Calculations on beryllium silicon nitride (Pmc2_1, no. 26) with r2SCAN meta-GGA yield a V/N of 8.3 A^3/atom. Measurements on BeSiN2 (Pna21) find a volume of 8.36 Å³/atom (diffraction).
Calculations on AlK5O4 (Pca2_1, no. 29) with r2SCAN meta-GGA yield a shear modulus of 13 GPa and an E of 36 GPa.
With r2SCAN+rVV10, we obtain for Pb2PoTe (Fd-3m, no. 227) a V/N of 35.2 A^3/atom.
With r2SCAN meta-GGA, we obtain for TiMnTe2 (P-6m2, no. 187) a max. atomic moment of 4.36 μB, a μ0M of 0.00 T, an absolute spin polarisation at the Fermi level of 0.00 % and a ferromagnetic stabilization energy relative to the lowest competing magnetic order of -55 meV per magnetic atom.
With HSE06 hybrid DFT, we obtain for In2Ca3Si3O12 garnet a calculated smallest direct gap of 5.67 eV.
Calculations on Zn2SiO4 (I-42d) with HSE06 hybrid DFT yield a calculated smallest direct gap of 4.81 eV. In experiments on Zn2SiO4 (willemite, R-3), the band gap is 5.4 eV.
With strained cells' levels (r2SCAN, without spin-orbit coupling), we obtain for CdCu2GeSe2S2 (C2, no. 5) a DP constant for holes of 1.9 eV.
With r2SCAN meta-GGA, we obtain for Al7O3N5(0001) surface (R3m, no. 160) (remark: may be polar) a surface formation energy of 2.28 J/m2.
With G0W0 from r2SCAN (with r2SCAN's spin-orbit coupling added), we obtain for GaGeCN (P3m1, no. 156) a calculated direct QP gap (G₀W₀+SOC) of 3.31 eV and a calculated G₀W₀+SOC gap difference Eg(direct) − Eg(fundamental) of 0.00 eV.
With r2SCAN+rVV10, we obtain for SnRb4CsP3 (P2_1/c, no. 14) an energy above the convex hull of competing phases of 17 meV per atom.
Calculations on Al2MgSiF12 (R-3, no. 148) with r2SCAN meta-GGA yield a V/N of 10.8 A^3/atom.
With r2SCAN meta-GGA, we obtain for Hg2ScDy (Fm-3m, no. 225) an E_f of -0.54 eV atom⁻¹.